Simulation summary

According to PET-OMAD-S (machine-learned potential), LuBi$_2$O$_4$Br (space group P4/mmm, tetragonal) has an elastic constant C$_{44}$ of 26.47 GPa, a Poisson's ratio ν$_H$ in the Hill approximation of 0.257, a longitudinal sound velocity v$_l$ (polycrystalline) of 3.950 km s⁻¹, a transverse acoustic velocity v$_T$ in polycrystalline form of 2.259 km s⁻¹ and a Debye temperature from elastic wave velocities of 291.2 K.

At the PBEsol level, zinc-blende ZnO shows an elastic constant C$_{44}$ of 63.01 GPa, a Poisson's ratio ν$_H$ in the Hill approximation of 0.379, a longitudinal sound velocity v$_l$ (polycrystalline) of 5.886 km s⁻¹, a transverse acoustic velocity v$_T$ in polycrystalline form of 2.603 km s⁻¹ and a Debye temperature from elastic wave velocities of 384.3 K. As measured, ZnO (P63mc) has a longitudinal speed of sound of 6350 m/s and a transverse speed of sound of 2945 m/s (single crystal, thickness shear mode). As measured, ZnO (wurtzite, P63mc) has a Poisson's ratio of 0.35 (Voigt average from measured single-crystal stiffnesses) and a Debye temperature of 416 K (extrapolated to 0 K).

According to PET-MAD-S 1.6 (machine-learned potential), Ta2NbCN2 (space group P-6m2) has an elastic constant C$_{44}$ of 150.1 GPa, a Poisson's ratio ν$_H$ in the Hill approximation of 0.229, a longitudinal sound velocity v$_l$ (polycrystalline) of 6.446 km s⁻¹, a transverse acoustic velocity v$_T$ in polycrystalline form of 3.824 km s⁻¹ and a Debye temperature from elastic wave velocities of 565.8 K.

According to PET-OMAD-S (machine-learned potential), CsBiSe2 (space group R-3m) has an elastic constant C$_{44}$ of 20.86 GPa, a Poisson's ratio ν$_H$ in the Hill approximation of 0.285, a longitudinal sound velocity v$_l$ (polycrystalline) of 2.888 km s⁻¹, a transverse acoustic velocity v$_T$ in polycrystalline form of 1.583 km s⁻¹ and a Debye temperature from elastic wave velocities of 163.7 K.

At the PBEsol level, TiNbSi (space group P3m1, trigonal) shows an elastic constant C$_{44}$ of 49.76 GPa, an unscreened plasma energy averaged over polarisation directions of 4.519 eV, an intraband plasma energy for polarisation parallel to the basal plane of 4.524 eV, an intraband plasma energy for polarisation parallel to the c axis of 4.510 eV, a directionally averaged resistivity–mean free path product of 10.44 10⁻¹⁶ Ω m² and a ρ$_{0λ}$ within the basal plane of 10.16 10⁻¹⁶ Ω m².

At the PBEsol level, tantalum monoarsenide (TaAs) (space group I4$_1$md, tetragonal) shows an elastic constant C$_{44}$ of 96.37 GPa, a Poisson's ratio ν$_H$ in the Hill approximation of 0.277, a longitudinal sound velocity v$_l$ (polycrystalline) of 5.114 km s⁻¹, a transverse acoustic velocity v$_T$ in polycrystalline form of 2.842 km s⁻¹ and a Debye temperature from elastic wave velocities of 365.9 K.

At the CHGNet 0.3.0 (machine-learned potential) level, Ru$_3$Mo (space group P4/mmm, tetragonal) (keeping the W$_3$Mo lattice) shows an elastic constant C$_{44}$ of 33.46 GPa, a Poisson's ratio ν$_H$ in the Hill approximation of 0.463, a longitudinal sound velocity v$_l$ (polycrystalline) of 4.472 km s⁻¹, a transverse acoustic velocity v$_T$ in polycrystalline form of 1.182 km s⁻¹ and a Debye temperature from elastic wave velocities of 158.9 K.

According to PET-OMat-S (machine-learned potential), GaAlBP$_3$ (space group P3m1, trigonal) has an elastic constant C$_{44}$ of 50.99 GPa, a Poisson's ratio ν$_H$ in the Hill approximation of 0.248, an empirical-model Hv of 8.676 GPa, a longitudinal sound velocity v$_l$ (polycrystalline) of 7.398 km s⁻¹, a transverse acoustic velocity v$_T$ in polycrystalline form of 4.285 km s⁻¹ and a Debye temperature from elastic wave velocities of 543.0 K.

At the LDA level, ordered Nb$_{0.5}$Ta$_{0.5}$ (space group Pm$\bar{3}$m, cubic) shows an elastic constant C$_{44}$ of 42.61 GPa, an unscreened plasma energy averaged over polarisation directions of 9.467 eV, a directionally averaged resistivity–mean free path product of 3.871 10⁻¹⁶ Ω m², a Poisson's ratio ν$_H$ in the Hill approximation of 0.387, a longitudinal sound velocity v$_l$ (polycrystalline) of 4.535 km s⁻¹ and a transverse acoustic velocity v$_T$ in polycrystalline form of 1.949 km s⁻¹.

At the PET-OMAD-S (machine-learned potential) level, GaBP$_2$ (space group P$\bar{4}$m2, tetragonal) shows an elastic constant C$_{44}$ of 86.83 GPa, a Poisson's ratio ν$_H$ in the Hill approximation of 0.245, an empirical-model Hv of 10.67 GPa, a longitudinal sound velocity v$_l$ (polycrystalline) of 7.378 km s⁻¹, a transverse acoustic velocity v$_T$ in polycrystalline form of 4.290 km s⁻¹ and a Debye temperature from elastic wave velocities of 569.5 K.

At the PBEsol level, CaF2 (space group Fm-3m) shows an elastic constant C$_{44}$ of 33.54 GPa, a Poisson's ratio ν$_H$ in the Hill approximation of 0.293, a longitudinal sound velocity v$_l$ (polycrystalline) of 6.652 km s⁻¹, a transverse acoustic velocity v$_T$ in polycrystalline form of 3.602 km s⁻¹ and a Debye temperature from elastic wave velocities of 504.9 K. Measurements on CaF2 (Fm-3m) find a C44 of 34.7 GPa (cubic, single crystal, 298 K), a Poisson's ratio of 0.28 (fluorite), a longitudinal speed of sound of 6.66 km/s (fluorite, polycrystal), a transverse speed of sound of 3.67 km/s (295.5 K, Hill average of single-crystal constants) and a Debye temperature of 474 K (from Debye-type fit to thermal expansion).

According to PBEsol, zinc tin antimonide (ZnSnSb$_2$) (space group I$\bar{4}$2d, tetragonal) has an elastic constant C$_{44}$ of 30.35 GPa, a Poisson's ratio ν$_H$ in the Hill approximation of 0.285, a longitudinal sound velocity v$_l$ (polycrystalline) of 3.714 km s⁻¹, a transverse acoustic velocity v$_T$ in polycrystalline form of 2.035 km s⁻¹ and a Debye temperature from elastic wave velocities of 214.9 K. In the lab, it shows a longitudinal speed of sound of 4.028 km/s (polycrystal, 295 K, ultrasonic pulse echo), a transverse speed of sound of 2.302 km/s (polycrystal, 295 K, ultrasonic pulse echo) and a Debye temperature of 243 K (polycrystal, from elastic constants, from pulse-echo speeds of sound extrapolated to zero porosity).